Simulation summary

Ir5MoTi4 (space group P4/mmm, #123) by HSE06 → theoretical E_g 0.00 eV
HfV2P (space group Cmcm), (100) surface, 6.7 Å film by HSE06 → theoretical E_g 0.00 eV
AgMgBa(100) surface (space group I4/mmm, #139), film thickness 4.7 Å by PBEsol+D3(BJ) → theoretical E_g 0.00 eV
Mg6STe3Se2 (space group C2/m) by RS-DDH → theoretical E_g 1.81 eV
TcSrO3(100) surface (space group C2/m, #12), film thickness 6.1 Å by HISS → theoretical E_g 2.29 eV
AlGa2Y6(10-10) surface (space group P-62m, #189), film thickness 20.2 Å by HSE06 → theoretical E_g 0.00 eV
HfZrS2Se2 (space group C2/m), sheet, 1 layer by HSE06+D3(BJ) → theoretical E_g 1.51 eV
ZnRh2Y2(010) surface (space group Immm, #71), film thickness 8.7 Å by HSE03 → theoretical E_g 0.00 eV
La2IrPd (space group Fm-3m) by HSE06 → theoretical E_g 0.00 eV
FeRuSrO6(11-20) surface (space group P312, #149), film thickness 5.0 Å by PBEsol+SOC → theoretical E_g 0.20 eV
LaSr2F8(001) surface (space group Immm, #71), film thickness 6.1 Å by HSE06 → theoretical E_g 0.00 eV
BiInCuCo(010) surface (space group Pmc21, #26), film thickness 16.4 Å by r2SCAN → theoretical E_g 0.00 eV
Li2Ta3N5 (space group C2/m) by HSE06 → theoretical E_g 0.00 eV
Ga2Au2Y(100) surface (space group I4/mmm, #139), film thickness 7.9 Å by r2SCAN+SOC → theoretical E_g 0.00 eV
ZnHgS2(010) surface (space group Cm, #8), film thickness 9.8 Å by PBEsol → theoretical E_g 1.23 eV
ScSbSe(110) surface (space group P4/nmm, #129), film thickness 10.7 Å by HSE06 → theoretical E_g 0.00 eV
AuBiTe (space group P213), (001) surface, 6.9 Å film by HSE06 → theoretical E_g 0.62 eV
B5PAs2Sb2 (space group Imm2), (010) surface, 5.2 Å film by HSE06 → theoretical E_g 0.00 eV
Au5Hf3(110) surface (space group P4/mmm, #123), film thickness 12.4 Å by PBEsol → theoretical E_g 0.00 eV
HfSnBr6 (space group C2/m, #12) by sX-LDA → theoretical E_g 2.63 eV
Ta4Ru3Al (space group P4/mmm), (110) surface, 8.5 Å film by HSE06 → theoretical E_g 0.00 eV
TiSe2 (space group P63/mmc, #194) by r2SCAN+D3(BJ) → theoretical E_g 0.00 eV [lab value: TiSe2 (1T, normal state (1x1x1), P-3m1): band gap 0.07 eV (300 K, earlier equilibrium experiments)]
Ir3Ge (space group I4/mcm), (101) surface, 6.6 Å film by TM → theoretical E_g 0.00 eV
La2MgBaO5 (space group Immm, #71) by HSE06 → theoretical E_g 4.08 eV